Within HISS, La3As2Bi in P-3m1 is found to have a computed band-gap energy of 0.00 eV.
V4Au3 in P6/mmm was studied in mTASK, where its density of states within about 0.4 eV of the Fermi energy equals 1.181 states/eV per atom.
Within GGA-PBEsol, TlMgScI2Br4 in C2 is found to have a volume per atom of 34.2 A^3/atom.
Measurements on BaO (cubic, Fm-3m) find a formation enthalpy of -548.1 kJ/mol (298 K). BaO in P63mc was studied in HSE06 (remark: doubtful: it includes the strain energy of another functional's geometry), where its E_f equals -2.48 eV per atom.
Within r²SCAN, Sc4NiCu3 in P4/mmm is found to have a volume per atom of 16.6 A^3/atom.
Measurements on ScRh3 (Pm-3m) find a volume of 14.81 Å³/atom (diffraction). ScRh3 in P63/mmc was studied in GGA-PBEsol, where its volume per atom equals 14.6 A^3/atom.
Within r²SCAN+SOC, YScAg4 in C2/m (ε_biax = +1.5% in the (010) plane) is found to have a computed band-gap energy of 0.00 eV.
MgHg3STe3 in Amm2 was studied in LAK (remark: doubtful: it includes the strain energy of another functional's geometry), where its E_f equals -0.24 eV per atom.
Within HSE12s, InGa2Al2N5 in I-4m2 is found to have a computed minimum direct band gap of 2.808 eV.
Within GGA-PBEsol, Pd6Cu2AuZn3 in Cmmm is found to have an E_f of -0.36 eV per atom.
Ba2SeS2 in C2/m was studied in PET-OMat-S (machine-learned potential), where its E_f equals -1.62 eV per atom.
Within PET-OMAD-S (machine-learned potential), Cs2HgSnSe4 in I-4 is found to have a wavenumber of the lowest-lying optical phonon at the Brillouin zone centre (negative if imaginary) of 22.37 1/cm.
Within r²SCAN+SOC, Pb2Sn2MgTe5 in R3m is found to have a volume per atom of 32.4 A^3/atom.
Within BEEF-vdW, Ti2MoAu in Ama2 is found to have a volume per atom of 16.5 A^3/atom.
MgP2 in Pna21 was studied in GGA-PBEsol, where its E_f equals -0.36 eV per atom.
Within HSE06, B5PAsSb3 in R3m (+1.5% biaxial strain in (10-10), no Poisson relaxation) is found to have a wavenumber of the lowest-lying optical phonon at the Brillouin zone centre (negative if imaginary) of 73.34 1/cm.